BaZnO<sub>2</sub> [P3<sub>1</sub>21, trigonal]; MACE-MPA-0 (machine-learned potential); energy of formation -2.14 eV/atom
HfTiNbN<sub>3</sub> [Imm2, orthorhombic]; PBEsol; energy of formation -1.66 eV/atom
MoCrO<sub>5</sub>S [Pm, monoclinic]; PBE (remark: doubtful: it includes the strain energy of another functional's geometry); energy of formation -1.46 eV/atom
WHf<sub>2</sub>MoSe<sub>8</sub> [Pmm2, orthorhombic]; PBE+D3(BJ); energy of formation -0.79 eV/atom
Ga<sub>3</sub>Al<sub>3</sub>P<sub>2</sub>As<sub>4</sub> [Cm, monoclinic]; PBEsol (remark: doubtful: it includes the strain energy of another functional's geometry); energy of formation -0.40 eV/atom
K2Au2GeSe4 [Fddd]; PBE; energy of formation -0.64 eV/atom
MgCd<sub>4</sub>STe<sub>4</sub> [Cm, monoclinic]; MACE-MPA-0 (machine-learned potential); energy of formation -0.59 eV/atom
Al2PAs [R3m]; rSCAN (remark: doubtful: it includes the strain energy of another functional's geometry); energy of formation -0.70 eV/atom
CuBr<sub>2</sub> [C2/m, monoclinic]; PBE+D3(BJ); energy of formation -0.45 eV/atom; vs experimental value: formation enthalpy = -139 kJ/mol (298 K)
Ti<sub>2</sub>TaPd<sub>3</sub>SiGe<sub>2</sub> [Pm, monoclinic]; LAK (remark: doubtful: it includes the strain energy of another functional's geometry); energy of formation -0.52 eV/atom
BiSbAs<sub>2</sub>O<sub>8</sub> [Pm, monoclinic]; SevenNet-l3i5 (machine-learned potential); energy of formation -1.27 eV/atom
A15 V<sub>3</sub>Si; r2SCAN; energy of formation -0.50 eV/atom; vs experimental value: formation enthalpy = -0.3905 eV/atom (cubic)
ordered In<sub>0.2</sub>Ga<sub>0.8</sub>As [I-4, tetragonal]; SCAN (remark: doubtful: it includes the strain energy of another functional's geometry); energy of formation -0.36 eV/atom
Cs<sub>2</sub>SnBr<sub>3</sub>I<sub>3</sub> [Fmm2, orthorhombic]; PBE; energy of formation -1.20 eV/atom
TiPI [P3m1, trigonal]; PBE (remark: doubtful: it includes the strain energy of another functional's geometry); energy of formation -0.67 eV/atom
ZrBeSi [P6<sub>3</sub>/mmc, hexagonal]; LDA (remark: doubtful: it includes the strain energy of another functional's geometry); energy of formation -0.81 eV/atom
AlBN<sub>2</sub> [Pmc2<sub>1</sub>, orthorhombic]; SCAN (remark: doubtful: it includes the strain energy of another functional's geometry); energy of formation -1.29 eV/atom
InGaSSe [P-6m2, hexagonal]; r2SCAN (remark: doubtful: it includes the strain energy of another functional's geometry); energy of formation -0.69 eV/atom
GeSiO4 [Cmmm]; RPBE (remark: doubtful: it includes the strain energy of another functional's geometry); energy of formation -1.86 eV/atom
ZnAg [C2/m, monoclinic]; PET-MAD-S 1.6 (machine-learned potential); energy of formation -0.05 eV/atom; vs experimental value: ZnAg (Pm-3m): formation enthalpy = -0.068 eV/atom
MgGeO<sub>3</sub> [Cm, monoclinic]; SevenNet-0 (machine-learned potential); energy of formation -1.97 eV/atom; vs experimental value: MgGeO3 (phase not stated): formation enthalpy = -1208.3 kJ/mol, or -2.5046 eV/atom (298 K)
zircon-type ScAsO<sub>4</sub>; optB88-vdW; energy of formation -2.45 eV/atom
ordered Ba<sub>0.1</sub>Sr<sub>0.1</sub>Ca<sub>0.8</sub> [P4/m, tetragonal]; r2SCAN (remark: doubtful: it includes the strain energy of another functional's geometry); energy of formation 0.03 eV/atom
ordered Al<sub>0.5</sub>Ga<sub>0.5</sub>H<sub>3</sub> [Imma, orthorhombic]; r2SCAN; energy of formation 0.09 eV/atom
L12 NbCo<sub>3</sub>; PBEsol; energy of formation -0.21 eV/atom; vs experimental value: NbCo3 (phase not stated): formation enthalpy = -14.1 kcal/mol, or -0.153 eV/atom (298 K)
ordered Si<sub>1.5</sub>Ge<sub>0.5</sub>C [I-4m2, tetragonal]; PET-MAD-S 1.6 (machine-learned potential); energy of formation 0.11 eV/atom
Sc<sub>2</sub>CuGeN<sub>4</sub> [P-6m2, hexagonal]; PET-OMAD-S (machine-learned potential); energy of formation -0.62 eV/atom
AlB<sub>2</sub> [P6/mmm, hexagonal]; PBE (remark: doubtful: it includes the strain energy of another functional's geometry); energy of formation -0.07 eV/atom; vs experimental value: formation enthalpy = -16 kcal/mol (298 K)
CuGaI4 [C2/m]; PET-OMat-S+D3(BJ) (machine-learned potential); energy of formation -0.53 eV/atom
cubic K<sub>2</sub>SnCl<sub>6</sub> [Fm-3m, cubic]; PBEsol; energy of formation -1.51 eV/atom; vs experimental value: formation enthalpy = -1518 kJ/mol (single crystal, 298 K)
ordered Zr<sub>0.5</sub>Ti<sub>0.5</sub>Si [P2<sub>1</sub>/m, monoclinic]; PBE (remark: doubtful: it includes the strain energy of another functional's geometry); energy of formation -0.82 eV/atom
Fe5Co2Pt2Ni [P2/m]; PBEsol (remark: doubtful); energy of formation -0.06 eV/atom